First-principles data

Te2SeO9 (P-3m1), under 4 GPa; SCAN (remark: doubtful); density of electronic states g(E) within roughly 0.4 eV on either side of the Fermi level: 0.297 states/eV per atom
InLiH2F2 (R3m), under 2 GPa; DFT (PBEsol); length of lattice vector a: 3.847 Å; c-axis length: 14.82 Å; density: 4.244 g cm⁻³; average nearest-neighbour interatomic distance: 1.897 Å; minimum first-shell distance around In: 1.736 Å; first-shell In bond distance (max.): 1.736 Å
LaTiNO2 (Pmma); r2SCAN meta-GGA (remark: doubtful: it includes the strain energy of another functional's geometry); E − E(Imma): -19.36 meV per atom
beta-cristobalite SiO2 (Fd-3m); DFT (PBEsol); lowest Γ-point phonon frequency excluding acoustic modes (imaginary reported as negative): -85.31 cm-1
NaCl-type RbBr; r²SCAN+D3(BJ); volume: 40 Å3/atom [observed: volume = 40.65 Å³/atom (diffraction)]
GeSi5N8 (I-4), (110) plane strained biaxially by +1%; DFT-LDA; electron band mass: 0.67 m0
Fe4Co (I4/mmm); DFT (PBE); density of electronic states g(E) within roughly 0.2 eV on either side of the Fermi level: 1.156 states/eV per atom; spin polarisation of the electronic states near the Fermi level: -40.97 %; largest atomic spin magnetic moment: 2.412 Bohr magnetons
In2PN (R3m); DFT (PBE); volume: 21 Å3/atom
Sn2Cu (Fm-3m); DFT (PBE); polycrystalline longitudinal sound velocity: 3.452 km s⁻¹; S-wave velocity of the polycrystalline material: 1.437 km s⁻¹; θD from the mean sound velocity: 170.0 K
InB2N2As (P3m1); rev-vdW-DF2; volume: 11 Å3/atom
TiNbAlC (P-6m2), P-6m2 order with 33% unlike pairs; DFT (PBEsol); density of electronic states g(E) within roughly 0.4 eV on either side of the Fermi level: 0.342 states/eV per atom; E − E(P-3m1 ordering): -22.99 meV per atom
Pb2ZrTiO6 (P4/mmm), under 12 GPa; DFT (PBE); ΔV/V0: -6.265 %
La2RuMnO6 (Fm-3m); DFT-LDA; density of electronic states g(E) within roughly 0.2 eV on either side of the Fermi level: 0.292 states/eV per atom; spin polarisation of the electronic states near the Fermi level: -17.82 %; modulus of rigidity (Hill average): 47.80 GPa; E_Hill: 133.5 GPa; C11: 387.5 GPa; C12: 128.4 GPa
AlSi2TaO8 (I-4m2), using the ScSi2TaO8 cell parameters; DFT-LDA; average nearest-neighbour interatomic distance: 1.706 Å; mean distance d_avg of the 8 nearest atoms from the Al site: 2.137 Å
AgScOS (P3m1); MACE-MPA-0 (machine-learned potential); bulk elastic modulus: 71 GPa
Ni2ReO6 (P42/mnm); r2SCAN meta-GGA; largest atomic spin magnetic moment: 1.370 Bohr magnetons
fluorite-type LaH2 (Fm-3m); r2SCAN meta-GGA; C44: 51.88 GPa; Poisson's ratio (Voigt–Reuss–Hill average): 0.259; polycrystalline longitudinal sound velocity: 4.698 km s⁻¹; S-wave velocity of the polycrystalline material: 2.680 km s⁻¹; θD from the mean sound velocity: 358.8 K [observed: Debye temperature = 348 K (calorimetric, low-temperature heat capacity)]
LiBiO3 (R-3); DFT (PBE); electron band mass: 0.37 m0
SnSe, isolated sheet; GLLB-SC; hole effective mass (harmonic mean over directions): 0.089 m0
ReSTe (R3m); DFT (PBEsol); density of electronic states g(E) within roughly 0.2 eV on either side of the Fermi level: 0.812 states/eV per atom; mean Fermi velocity ⟨vF⟩: 2.923 10⁵ m/s
SrMgSe2 (R-3m); DFT (PBEsol); hole effective mass (harmonic mean over directions): 0.340 m0; modulus of rigidity (Hill average): 30.32 GPa; E_Hill: 76.63 GPa; C11: 89.89 GPa; C12: 35.31 GPa
Ag5As (R32); r2SCAN meta-GGA; total DOS at the Fermi energy: 0.203 states/eV per atom
WSSe (P-3m1); r2SCAN meta-GGA; calculated bandgap: 1.0 eV [observed: WSSe (P3m1): optical gap = 1.9 eV (film, 1 layer, 0 K, photoluminescence)]
Pb2TiSnO6 (P4/mmm); SevenNet-l3i5+D3(BJ) (machine-learned potential); lowest Γ-point phonon frequency excluding acoustic modes (imaginary reported as negative): -173.2 cm-1